## MgCdHgS3 [Cm], Al substituting for Hg (site 2 of 2), 1 in 4
HSE06 results
calculated maximum bandgap in the neighbourhood of the Fermi energy: 1.984 eV
calculated energy of the lowest unoccupied state relative to the highest occupied state: 0.000 eV

## Ruddlesden-Popper Ba2ZrO4
HSE06 results
calculated maximum bandgap in the neighbourhood of the Fermi energy: 4.606 eV
calculated energy of the lowest unoccupied state relative to the highest occupied state: 4.606 eV

## Ga2Te5 [I4/m], Ni substituting for Ga, 1 in 8
HSE06 results
remark: doubtful
calculated maximum bandgap in the neighbourhood of the Fermi energy: 0.476 eV
experiment: Ga2Te5 (I4/m): smallest direct gap = 1.36 eV (film, optical absorption corrected for scattering)

## Ba5Sb4 [P21/c], S substituting for Sb (7-fold site), 1 in 16
DSH results
calculated maximum bandgap in the neighbourhood of the Fermi energy: 0.653 eV
calculated energy of the lowest unoccupied state relative to the highest occupied state: 0.653 eV
M_tot per cell: 1 μB

## Mg1 O8 Si2 Zn3 [Imm2], Li dopant on a Mg site (Li_Mg), site fraction 1/4
DD-r²SCANH results
calculated maximum bandgap in the neighbourhood of the Fermi energy: 4.671 eV
calculated energy of the lowest unoccupied state relative to the highest occupied state: 0.743 eV
M_tot per cell: 1 μB
maximum site-projected spin moment: 0.142 μB

## Ba3In2As4 [C2/m], Cd substituting for In, 1 in 6
r2SCAN results
calculated maximum bandgap in the neighbourhood of the Fermi energy: 0.460 eV
calculated energy of the lowest unoccupied state relative to the highest occupied state: 0.000 eV

## Cd1 Mg2 O4 Zn1 [P-4m2], neutral Zn on the Cd site (Zn_Cd), calculated in a cell of 32 atoms
HSE06 results
calculated maximum bandgap in the neighbourhood of the Fermi energy: 3.032 eV
calculated energy of the lowest unoccupied state relative to the highest occupied state: 3.032 eV

## As1 In2 P1 [I212121], Cd dopant on an In site (Cd_In) (site 2 of 3), site fraction 1/16
r2SCAN results
calculated maximum bandgap in the neighbourhood of the Fermi energy: 0.534 eV
calculated energy of the lowest unoccupied state relative to the highest occupied state: 0.000 eV

## Bi1 In3 Se6 [P21/m], Sn dopant on an In site (Sn_In) (site 2 of 3), site fraction 1/12
HSE06 results
remark: doubtful: a missing or small moment may come from starting with too little spin, or none
calculated maximum bandgap in the neighbourhood of the Fermi energy: 0.837 eV
calculated energy of the lowest unoccupied state relative to the highest occupied state: 0.000 eV
M_tot per cell: 0.000 μB
maximum site-projected spin moment: 0.000 μB

## Cd7 Hg1 S8 [P3m1]
PBEsol+D3(BJ) results
calculated maximum bandgap in the neighbourhood of the Fermi energy: 0.813 eV
calculated energy of the lowest unoccupied state relative to the highest occupied state: 0.813 eV

## Hg1 S2 Zn1 [Pm], neutral Zn on the Hg site (Zn_Hg) (site 3 of 3), calculated in a cell of 24 atoms
r²SCAN0 results
calculated maximum bandgap in the neighbourhood of the Fermi energy: 2.511 eV
calculated energy of the lowest unoccupied state relative to the highest occupied state: 2.511 eV

## As1 Ca1 Mn2 N1 [Cmcm], neutral B interstitial defect (B_i), calculated in a cell of 30 atoms
HSE06 results
calculated maximum bandgap in the neighbourhood of the Fermi energy: 0.602 eV
calculated energy of the lowest unoccupied state relative to the highest occupied state: 0.602 eV
M_tot per cell: 1 μB
maximum site-projected spin moment: 3.629 μB

## Ca4MgSe5 [R-3m], neutral Ca vacancy (site 1 of 2), 30-atom cell
HSE06 results
calculated maximum bandgap in the neighbourhood of the Fermi energy: 3.107 eV
calculated energy of the lowest unoccupied state relative to the highest occupied state: 0.000 eV

## Ga3 In4 P7 [R3m], Si dopant on a P site (Si_P) (site 7 of 7), site fraction 1/21
HSE06 results
calculated maximum bandgap in the neighbourhood of the Fermi energy: 0.944 eV
calculated energy of the lowest unoccupied state relative to the highest occupied state: 0.000 eV

## O8 Sr6 Zr1 [Fm-3m]
HSE06 results
calculated maximum bandgap in the neighbourhood of the Fermi energy: 5.277 eV
calculated energy of the lowest unoccupied state relative to the highest occupied state: 5.277 eV

## Mg2 Se2 Te3 Zn3 [Cm], Cu dopant on a Zn site (Cu_Zn) (site 1 of 3), site fraction 1/9
HSE06 results
calculated maximum bandgap in the neighbourhood of the Fermi energy: 1.224 eV
calculated energy of the lowest unoccupied state relative to the highest occupied state: 0.000 eV

## NaBeP [P63/mmc], neutral Na-on-Be antisite, 54-atom cell
LDA results
calculated maximum bandgap in the neighbourhood of the Fermi energy: 0.832 eV
calculated energy of the lowest unoccupied state relative to the highest occupied state: 0.000 eV

## Hg1 Mn1 O3 [R-3], neutral O-site vacancy (V_O), calculated in a cell of 40 atoms
HSE06 results
calculated maximum bandgap in the neighbourhood of the Fermi energy: 1.339 eV
calculated energy of the lowest unoccupied state relative to the highest occupied state: 1.339 eV
M_tot per cell: 0.000 μB
maximum site-projected spin moment: 2.870 μB

## As1 S2 [P21], Ge dopant on a S site (Ge_S) (site 1 of 8), site fraction 1/16
r²SCAN+D3(BJ) results
calculated maximum bandgap in the neighbourhood of the Fermi energy: 0.815 eV
calculated energy of the lowest unoccupied state relative to the highest occupied state: 0.815 eV

## H4 Pt1 Sr2 [I4/mmm]
HLE17 results
calculated maximum bandgap in the neighbourhood of the Fermi energy: 1.629 eV
calculated energy of the lowest unoccupied state relative to the highest occupied state: 1.629 eV

## spinel ZnGa2O4, Hf dopant on a Zn site (Hf_Zn), with 25% hafnium
HSE06 results
calculated maximum bandgap in the neighbourhood of the Fermi energy: 3.470 eV
calculated energy of the lowest unoccupied state relative to the highest occupied state: 0.000 eV

## stannite Cu2CdSnS4 [I-42m], Pd dopant on a Cu site (Pd_Cu), site fraction 1/8
HSE06 results
calculated maximum bandgap in the neighbourhood of the Fermi energy: 0.229 eV
calculated energy of the lowest unoccupied state relative to the highest occupied state: 0.000 eV
experiment: undoped Cu2CdSnS4 (I-42m): band gap = 1.38 eV

## Al3 As1 Ga1 P3 [Amm2], neutral P on the Al site (P_Al) (next to 1 As and 3 P), calculated in a cell of 32 atoms
PBEsol results
calculated maximum bandgap in the neighbourhood of the Fermi energy: 0.493 eV
calculated energy of the lowest unoccupied state relative to the highest occupied state: 0.000 eV

## Cd2 O6 Si1 Sn1 [R3], neutral Cd on the Sn site (Cd_Sn), calculated in a cell of 40 atoms
GW (G0W0 from r²SCAN) results
remark: doubtful
calculated maximum bandgap in the neighbourhood of the Fermi energy: 1.500 eV